Computed values

Formula & Space group & System & measured & Method & Remark & Result \\
\hline
cubic CdCa$_{3}$O & Pm$\bar{3}$m, #221 & - & - & LDA & - & near-Fermi-level density of states (DOS, window half-width ≈ 0.2 eV) 0.649 states/eV per atom \\
triclinic C$_{6}$Al$_{2}$Cl$_{10}$N$_{2}$Se$_{4}$ & P$\bar{1}$, #2 & - & - & r2SCAN+rVV10 & - & volume per atom 22.9 Å³ per atom \\
monoclinic C$_{5}$FeSe$_{5}$ & C2/c, #15 & biaxially strained by +1% in the (100) plane & - & r2SCAN & - & average electron effective mass 2.86 m_0 \\
orthorhombic Zn$_{2}$OCl$_{2}$ & Fddd, #70 & - & - & PBEsol & - & formation energy per atom -1.17 eV per atom \\
monoclinic sulphur & C2/c, #15 & - & - & M05 & - & theoretical E$_{g}$^dir 3.684 eV \\
monoclinic Ga$_{2}$Ni$_{4}$La$_{3}$ & C2/m, #12 & biaxially strained by -0.8% in the (100) plane & - & r2SCAN & - & longest Ni–neighbour distance in the first coordination sphere 3.178 Å; out-of-plane strain ε$_{⊥}$ for the (100) orientation 1.295 % \\
cadmium silicon phosphide chalcopyrite & - & - & smallest direct gap 2.71 eV (300 K, reflectance spectra) & GW (G₀W₀@r2SCAN) & - & theoretical E$_{g}$^dir 2.029 eV \\
spinel Cr$_{2}$CuTe$_{4}$ & - & collinear uudd ordering & - & HSE12s & - & theoretical E$_{g}$ 0.00 eV \\
trigonal NbWSeTe$_{3}$ & P3m1, #156 & shear strain of +2.25% between the [1$\bar{1}$00] and [11$\bar{2}$0] directions & - & r2SCAN+rVV10 & - & average nearest-neighbor distance ⟨d$_{NN}$⟩ 2.710 Å; shortest W–neighbor distance in the first coordination shell 2.580 Å; longest W–neighbour distance in the first coordination sphere 2.735 Å \\
orthorhombic WNbB$_{2}$ & Amm2, #38 & - & - & PBEsol & doubtful: it relaxed to a cell whose proportions differ from the given one's by over 8% & near-Fermi-level density of states (DOS, window half-width ≈ 0.4 eV) 0.350 states/eV per atom \\
monoclinic zirconium trisulfide & P2$_{1}$/m, #11 & - & - & rev-vdW-DF2 & - & volume per atom 20.7 Å³ per atom \\
tetragonal Cu$_{2}$PtMn & P4/mmm, #123 & - & - & SevenNet-0 (machine-learned potential) & - & volume per atom 13.4 Å³ per atom \\
monoclinic C$_{18}$H$_{14}$N$_{2}$S$_{4}$ & P2$_{1}$/c, #14 & biaxially strained by +1% in the (100) plane, cell otherwise fixed & - & DD-r2SCANH & - & theoretical E$_{g}$ 3.95 eV \\
YLuTi2O7 & C2 & - & - & HSE06 & - & theoretical E$_{g}$^dir 5.617 eV \\
monoclinic AuLa$_{3}$O$_{6}$ & P2/m, #10 & - & - & r2SCAN & doubtful & directionally averaged hole effective mass (harmonic mean) 1.691 m_0 \\
tetragonal Al$_{2}$Ir$_{2}$Fe$_{2}$MnTi & P$\bar{4}$m2, #115 & P$\bar{4}$m2-ordered, unlike-pair fraction 100% & - & PBEsol+DMFT & - & maximum dynamically screened moment of a d shell in the paramagnetic state 3.004 Bohr magnetons; max. instantaneous d moment 3.279 Bohr magnetons \\
trigonal Sn$_{2}$TiS$_{6}$ & P$\bar{3}$1m, #162 & - & - & vdW-DF2 & - & formation energy per atom -0.70 eV per atom \\
orthorhombic Pb$_{4}$SrSe$_{4}$S & Immm, #71 & biaxially strained by -3% in the (100) plane, cell otherwise fixed & - & r2SCAN & - & E$_{strained}$ − E$_{unstrained}$ 22.06 meV atom⁻¹; mean in-plane stress (negative in compression) -4.259 GPa \\
monoclinic BaP$_{3}$ & P2$_{1}$/c, #14 & - & - & PBEsol & - & directionally averaged hole effective mass (harmonic mean) 0.676 m_0; optical transition energy (median) 3.630 eV \\
cubic SnTi$_{2}$PbO$_{6}$ & Fm$\bar{3}$m, #225 & P = 8 GPa & - & SCAN & - & theoretical E$_{g}$ 1.55 eV \\
hexagonal Ni$_{2}$Ru$_{3}$Ba & P6/mmm, #191 & - & - & r2SCAN & without LO-TO splitting & highest phonon wavenumber at q = 0 (without LO–TO splitting) 225 cm^-1 \\
SnTe2 & Pa-3 & - & - & HSE06 & - & volume per atom 36.6 Å³ per atom \\
Rb3SbBr6 & Fm-3m & - & - & WC & - & volume per atom 40.7 Å³ per atom \\
trigonal Nb$_{2}$WS$_{4}$Se$_{2}$ & P3m1, #156 & biaxially strained by +4.5% in the (0001) plane & - & r2SCAN+D3(BJ) & - & near-Fermi-level density of states (DOS, window half-width ≈ 0.2 eV) 0.702 states/eV per atom; E$_{strained}$ − E$_{unstrained}$ 55.77 meV atom⁻¹; mean in-plane stress (negative in compression) 9.263 GPa \\
monoclinic CoPrC$_{2}$ & Cc, #9 & - & - & SevenNet-l3i5 (machine-learned potential) & - & volume per atom 13.3 Å³ per atom \\
TiIr & P4/mmm & -1.6% uniaxial strain along [001] & - & r2SCAN & - & mean strain normal to the load axis 0.591 % \\
triclinic C$_{4}$H$_{4}$Cl$_{2}$ & P$\bar{1}$, #2 & P = 6 GPa & - & PET-OMAD-S+D3(BJ) (machine-learned potential) & - & volume per atom 9.6 Å³ per atom \\
triclinic C$_{8}$H$_{6}$Br$_{4}$ & P$\bar{1}$, #2 & P = 6 GPa & C8H6Br4 (P-1) at ambient pressure: volume 14.70 Å³/atom (100 K, diffraction) & LDA & - & volume per atom 10.8 Å³ per atom \\
tetragonal AlTlMgTe$_{4}$ & I$\bar{4}$, #82 & - & - & r2SCAN & - & formation energy per atom -0.55 eV per atom \\
PbSiOSe2 & P212121 & - & - & r2SCANh & - & theoretical E$_{g}$ 2.43 eV \\
triclinic C$_{30}$H$_{12}$O$_{4}$ & P$\bar{1}$, #2 & P = 6 GPa & C30H12O4 (P-1): optical gap 2.2 eV (film, UV-vis absorption onset) & HSE06+D3 & - & theoretical E$_{g}$^dir 1.809 eV; directionally averaged hole effective mass (harmonic mean) 1.020 m_0 \\
cubic methane & I$\bar{4}$3m, #217 & P = 1 GPa & - & r2SCANh & - & theoretical E$_{g}$^dir 9.488 eV \\